Computed values

With rVV10, we obtain for C4H5NO4S [#2] a theoretical band gap of 3.5 eV. Calculations on BaFe2Si [#194] with HSE (remark: doubtful: the cell isn't fully relaxed) yield a theoretical band gap of 0.0 eV. With HSE, we obtain for Zr3C2 [#127] (on the lattice of Zr3B2) a theoretical band gap of 0.0 eV. With HSE, we obtain for Ti2SiPTe2 [#115] a theoretical band gap of 0.0 eV. Calculations on LiCa5Zn5Sn [#44] with HSE yield a theoretical band gap of 0.0 eV. With DD-RSH-CAM, we obtain for wolframite-type gallium orthotantalate (+2% biaxial strain in the (010) plane) a theoretical band gap of 6.2 eV. As measured, unstrained GaTaO4 (P2/c) has a band gap of 4.61 eV (powder, diffuse reflectance). Calculations on AgNCO [Cmcm] with HSE yield a theoretical band gap of 3.2 eV. As measured, it has an optical gap of 4.0 eV (optical). With MS1, we obtain for Pb4CGe3 [P3m1] a theoretical band gap of 0.0 eV. With mBEEF, we obtain for Cu6Ge [#166] a theoretical band gap of 0.0 eV. With r²SCAN, we obtain for Sn4Cd2Se3Te3 [#10] (at 2 GPa) a theoretical band gap of 0.0 eV. With LDA, we obtain for In4Ga4SeSTe6 [#6] a theoretical band gap of 0.0 eV. With HSEsol, we obtain for SbIn3Te6 [#11] a theoretical band gap of 0.8 eV. With TPSSh, we obtain for elemental sulfur [#15] (-1.5% biaxial strain in the (100) plane) a theoretical band gap of 3.0 eV. Experimentally, unstrained S (Fddd) has a band gap of 2.65 eV (298 K). With HSE, we obtain for strontium dioxide [#62] a theoretical band gap of 4.4 eV. With MS-PBEl, we obtain for Ba3GeAlSn2 [Imm2] (-4.5% uniaxial strain along [100]) a theoretical band gap of 0.0 eV. With HSE, we obtain for Mg2Al3GaO8 [R-3m] a theoretical band gap of 6.4 eV. Calculations on RbBe4P3 [#166] with HSE yield a theoretical band gap of 1.4 eV. With GGA-PBEsol, we obtain for La2Ir3CuGa4 [P-4m2] (+2% biaxial strain in the (110) plane, other dimensions held) a theoretical band gap of 0.0 eV. Calculations on B2In3N4P [#119] with HSE yield a theoretical band gap of 0.8 eV. With PBEsol+DMFT, we obtain for Cr2InC [P63/mmc] a theoretical band gap of 0.0 eV. With HSE, we obtain for NiAu5In4 [C2/m] a theoretical band gap of 0.0 eV. With GGA-PBEsol, we obtain for Rb2TiClBr5 [#107] a theoretical band gap of 1.4 eV. Calculations on CuCd2ScTe4 [Ama2] with B3PW91 yield a theoretical band gap of 2.1 eV. With GGA-PBEsol, we obtain for CaAg2 [#74] a theoretical band gap of 0.0 eV. With r²SCAN, we obtain for Cu2HgPbS3Se [P1] (P1 order with 50% unlike pairs) a theoretical band gap of 0.0 eV. Calculations on ScMnTiSi2 [#12] with r²SCAN yield a theoretical band gap of 0.0 eV. With PBEsol+SOC, we obtain for MgTaAg6 [#123] a theoretical band gap of 0.0 eV. With r²SCAN, we obtain for NiPbH6 [R-3m] (-2.4% biaxial strain in the (10-10) plane) a theoretical band gap of 2.5 eV. Calculations on C8H18N4O6 [#14] with HSE06+D3(BJ) yield a theoretical band gap of 5.2 eV. Calculations on anticotunnite dimagnesium silicide (at 12 GPa) with r²SCAN yield a theoretical band gap of 0.0 eV. Experimentally, Mg2Si (cubic, Fm-3m) at ambient pressure has a band gap of 0.77 eV. Calculations on TaMo6Cr [#12] (Cmmm order) with HSE12s yield a theoretical band gap of 0.0 eV. Calculations on Se2Cl [#12] with GW (G₀W₀@r2SCAN) yield a theoretical band gap of 1.4 eV.